Static dielectric constant: theory against experiment

α-MoTe2. Calculations give 16.6 with r²SCAN and r²SCAN+rVV10 and 15.5 with DFT-r2SCAN. In the lab it is 22.3 (2H, in the basal plane, infrared reflectivity).

Ba2TiSi2O8 (P4bm). Calculations give 13.6 with DFT-r2SCAN and 13.6 with r²SCAN+U. Experiment gives 11 (fresnoite, tetragonal, single crystal, along c, constant stress) and 15 (fresnoite, tetragonal, single crystal, along a, constant stress).

NdPO4 (P21/c). Calculations give 11 with DFT-HSE06, 10.7 with DFT (LDA) and 10.9 with PBE0. In the lab it is 10.3 (ceramic, microwave frequency).

Mg3V2O8 (Cmce). Calculations give 9.394 with DFT-PBEsol, 8.7 with r²SCAN0 and 8.96 with DFT-r2SCAN. Experiment gives 9.59 (polycrystal, microwave measurement at 13.69 GHz), 9.1 (orthorhombic, ceramic, at microwave frequency), 9.4 (ceramic, microwave frequency) and 7.9 (ceramic, microwave frequency, sintered at 950 C).